Calculated properties

Zn3CdS4 in R3m was studied in HSE, where its calculated smallest valence-to-conduction band gap at the same k-point equals 2.682 eV. When Cd0.25Zn0.75S (alloy, P63mc) is measured, the band gap is 3.2 eV (film, optical absorption).

Cd2Br3Cl3 in C2 (at 1.5 GPa) was studied in GGA-PBEsol (remark: doubtful), where its lattice constant b equals 6.305 angstrom.

SnCdK2Br6 in R3 was studied in vdW-DF3-opt1, where its calculated smallest valence-to-conduction band gap at the same k-point equals 2.218 eV.

Within r²SCAN, Ca2P in I41/amd is found to have an E_form of -0.99 eV atom⁻¹.